Calculated properties

Q: What does HSE12 give for Ni2BaP2 (space group I4/mmm) ((001) plane strained biaxially by +3.6%)?
A: The volume is 19 Å³ per atom.

Q: What does DFT (PBEsol) give for PdCd (space group Pmma)?
A: The volume is 17 Å³ per atom.
When PdCd (P4/mmm) is measured, the volume is 16.64 Å³/atom (diffraction).

Task: estimate the PET-OMat-S (machine-learned potential) result for Pd5MgTe (space group P4/mmm).
Answer: shear modulus (Hill average) 43.76 GPa, Young's modulus (Hill average) 117.1 GPa, elastic constant C11 160.3 GPa, elastic constant C12 89.27 GPa, elastic constant C13 107.5 GPa and elastic constant C33 156.9 GPa

Q: What does BLYP give for AlZnTa (space group P4/nmm) (using the TaAuAl cell parameters)?
A: The density of states within about 0.2 eV of the Fermi level is 0.485 states/eV per atom.

Task: estimate the DFT (PBEsol) result for IrB2 (space group Pmmn).
Answer: lowest optical phonon at the zone centre (negative if imaginary) 64.74 cm⁻¹

Task: estimate the r2SCAN meta-GGA result for Ba2CuZnSn2 (space group P-6m2) (remark: doubtful).
Answer: Drude plasma energy (along c) 0.313 eV and resistivity times mean free path, ρλ (along c) 2309 10⁻¹⁶ Ω m²

Q: What does r2SCAN meta-GGA give for HfSn2 (space group Cmcm) (-2.25% biaxial strain in the (001) plane, other dimensions held)?
A: The density of states within about 0.2 eV of the Fermi level is 0.312 states/eV per atom, the energy relative to the unstrained cell is 14.72 meV/atom and the mean in-plane stress, positive in tension is -4.848 GPa.

Task: estimate the DFT (PBEsol) result for Rh3V2 (space group Immm) (at a pressure of 4 GPa).
Answer: density of states within about 0.2 eV of the Fermi level 1.050 states/eV per atom

Task: estimate the DFT-LDA result for SnPdAu (space group F-43m).
Answer: lowest optical phonon at the zone centre (negative if imaginary) 117.7 cm⁻¹

Task: estimate the rVV10 result for Pt2TaSSe5 (space group P3m1) (at a pressure of 2 GPa).
Answer: volume 21 Å³ per atom

Task: estimate the vdW-DF2 result for In2Cu8PdNi (space group Immm).
Answer: energy of formation 0.0 eV per atom

Q: What does MS2 give for Cr3Si-type PtTi3 ((111) plane strained biaxially by +2%, remaining dimensions unchanged)?
A: The density of states within about 0.2 eV of the Fermi level is 1.272 states/eV per atom.